CoNi$_2$Cu$_2$ (R3m) (+1% biaxial strain in the (0001) plane) was studied in SevenNet-l3i5 (machine-learned potential), where its V/N equals 11 Å³/atom.

Ca$_2$PbO$_4$ (Pbam) was studied in DFT (r2SCAN), where its V/N equals 14 Å³/atom. Measurements on Ca2PbO4 (Pbam) find a volume of 13.73 Å³/atom (diffraction).